With GFN1-xTB (tight binding), we obtain for WMoS3Se (space group P3m1) (+2.4% biaxial strain in (0001), no Poisson relaxation) (remark: doubtful: it relaxed to a cell whose proportions differ from the given one's by over 8%) a theoretical band gap of 0.9 eV.

With PBE, we obtain for SmCo12B6 (space group R-3m) a formation enthalpy of -0.4 eV atom⁻¹.

Calculations on ThTi2O6 (thorium titanate) (space group C2/c) (+0.5% [010] uniaxial strain) with PBEsol yield a cell volume per atom of 12 Å³ per atom. As measured, unstrained ThTi2O6 (C2/c) has a volume of 12.07 Å³/atom (diffraction).

Calculations on In2GaAl2N5 (space group R3m) with PBE+D3 yield a CBM effective mass of 0.13 m0.

Calculations on VZn2Ge (space group P4/mmm) with PBEsol yield a density of 7.676 g/cm^3, a mean nearest-neighbour distance of 2.632 Å, a lattice parameter along the a axis of 3.722 Å, a c lattice constant of 3.972 Å and an avg. NN distance at the V site (12 neighbors) of 2.692 Å.

With HSE06, we obtain for a two-dimensional crystal of W2Mo2S7Se (isotropic in-plane strain of +2%) (remark: doubtful) an electron affinity (EA) of 4.2 eV.

Calculations on a two-dimensional crystal of WSe2 (tungsten(IV) selenide) with PBEsol (remark: without LO-TO splitting) yield an ω_max(Γ) of 309 1/cm.

Calculations on Pb2Cd4Se3Te3 (space group P3m1) with PET-OMAD-S (machine-learned potential) yield a formation enthalpy of -0.4 eV atom⁻¹.

Calculations on La2TlAlO6 (space group P4/mmm) with PET-OMat-S (machine-learned potential) yield a cell volume per atom of 14 Å³ per atom.

Calculations on GdLaB12 (space group P4/mmm) with PBE+U yield a highest spin moment of any atom of 6.890 μB.

Calculations on HfTi3O8 (space group Cmmm) with PBE yield a lattice parameter along the a axis of 6.622 Å, a unit cell dimension b of 6.666 Å, a c lattice constant of 6.078 Å, a density of 5.572 g/cm^3, a mean nearest-neighbour distance of 1.976 Å and a minimum first-shell coordination distance d_min of Ti of 1.954 Å.

With PBEsol, we obtain for Mg3ZnO4 (space group P4/mmm) (at 2.5 GPa) a cell volume per atom of 9 Å³ per atom.